DFT results

gallium aluminum phosphide (GaAl₅P₆) (Cm, #8) by HSE06@PBE -> calculated E_g (direct) 2.694 eV
aluminum sulfide (Al₂S₃) (R3̄c, #167), biaxially strained by +1.5% in the (0001) plane by GGA-PBE -> calculated E_g (direct) 2.777 eV [measured: unstrained Al2S3 (α, P61): band gap = 4.1 eV (300 K)]
ScGe₂NbO₆ (Amm2, #38), biaxially strained by -1% in the (001) plane by HSE06 hybrid DFT -> calculated E_g (direct) 4.094 eV
Hf3TiO8 (P-4m2), on the lattice of Hf3ZrO8 by r2SCAN meta-GGA -> calculated E_g (direct) 2.688 eV
Mg₅PbS₃Se₃ (Cm, #8) by GW (G0W0@PBE) -> calculated E_g (direct) 3.514 eV
wurtzite AlAs, biaxially strained by -3% in the (101̄0) plane by PBE0 -> calculated E_g (direct) 2.811 eV [measured: unstrained AlAs (F-43m): smallest direct gap = 3.1 eV]
Ruddlesden-Popper SnBa₂O₄ (I4/mmm, #139) by LAK -> calculated E_g (direct) 4.177 eV
SnGeO₄ (P2₁/c, #14), biaxially strained by +1.5% in the (100) plane, cell otherwise fixed by GGA-PBE -> calculated E_g (direct) 0.481 eV
magnesium zinc oxide (MgZnO₂) (P4̄m2, #115), biaxially strained by -2% in the (001) plane by HSE06@PBE -> calculated E_g (direct) 3.604 eV [measured: MgZnO2 (alloy, P63mc): band gap = 4.5 eV (film)]
cesium rubidium tin iodide (Cs₂RbSn₃I₉) (P3̄m1, #164) by HSE06@PBE -> calculated E_g (direct) 0.766 eV
cesium lead cadmium chloride (Cs₂PbCdCl₆) (P4/mmm, #123), biaxially strained by +0.5% in the (001) plane by GGA-PBEsol -> calculated E_g (direct) 2.352 eV
cadmium tin oxide (CdSnO₃) (R32, #155), biaxially strained by +1.5% in the (0001) plane by HSE06 hybrid DFT -> calculated E_g (direct) 2.114 eV [measured: unstrained CdSnO3 (Pnma): band gap = 3.0 eV (powder)]